DFT results

* Pb6SSe2Te3 (space group P3m1), In substituting for Pb (site 1 of 6), 1 in 18: r2SCAN energy of substitution 0.7 eV
* Sc4RuPd3 (space group P4/mmm), Fe substituting for Ru, 1 in 4: vdW-DF2 density of electronic states g(E) within roughly 0.4 eV on either side of the Fermi level 0.596 states/eV per atom
* AgSi₂P₃ (space group Cm): HSE06 (remark: doubtful) theoretical band gap Eg 0.5 eV
* Na₂TiO₃, thin film exposing the (001) face, ~8 Å thick, outermost Na replaced by K: HSE06 electron affinity 0.7 eV
* Tl₂Cu₂GeTe₄ (space group Fmm2): MACE-MPA-0 (machine-learned potential) bulk modulus B0 26 GPa
* Cs₂TcBr₄I₂ (space group I4/mmm), neutral I vacancy, 36-atom supercell: HSE06 (remark: doubtful: the run may have ended in a false, metastable or unconverged electronic or spin state) density of electronic states g(E) within roughly 0.4 eV on either side of the Fermi level 0.469 states/eV per atom
* Co2AgZn9 (space group P4/mmm), neutral Co-on-Zn antisite (site 1 of 4), 48-atom cell, from the pure elements: r2SCAN E_form -0.2 eV
* α-HGaO₂ (space group Pnma), (010) face, 4.5 Å thick layer: HSE12 theoretical minimum direct energy gap 5.287 eV; vs expt.: HGaO2 (Pnma): band gap 4.9 eV (nanostructure, UV-vis absorption)
* Sr₂Pd₃P₃ (space group Immm): r²SCAN+SOC (remark: doubtful: it includes the strain energy of another functional's geometry) formation enthalpy -1.0 eV per atom
* In₂ZrTe₃ (space group C2/m), (010) face, 12.8 Å thick layer: vdW-DF-cx electron affinity 4.4 eV
* stannite CZGeSe (space group I4̄2m), Ti dopant on a Cu site, substitution level 1/8: PBEsol (remark: doubtful) total spin moment ms of the cell 0.409 Bohr magnetons, maximum local spin moment 0.218 Bohr magnetons
* CoNi₃GeSi₃ (space group R3), Al dopant on a Ge site, substitution level 1/4: r²SCAN+rVV10 density of electronic states g(E) within roughly 0.4 eV on either side of the Fermi level 0.304 states/eV per atom